First-principles data

At the BEEF-vdW level, mohite (Cu2SnS3) shows a unit cell dimension a of 6.767 angstrom, a cell length b of 11.730 angstrom, a c-axis length of 6.793 angstrom and an interaxial angle β of 109.69 degrees. Experimentally, Cu2SnS3 (Cc) has a = 6.653, b = 11.537, c = 6.665 Å (single crystal, single-crystal X-ray diffraction, on the paper's own axes).

At the RPBE level, wakefieldite-(Nd) (NdVO4) shows a unit cell dimension a of 7.512 angstrom and a c-axis length of 6.506 angstrom. Measurements on it find a = 7.33, c = 6.43 Å (diffraction).